When ScCo2 [Fd-3m] is calculated with DFT-r2SCAN, the volume is 13.7 Å³/atom. In experiments on ScCo2 (Fd-3m), the volume is 13.63 Å³/atom (diffraction).
We ran DFT-r2SCAN on CrAgSi<sub>2</sub>O<sub>6</sub> [C2/c, No. 15] and found that its volume is 10.9 Å³/atom.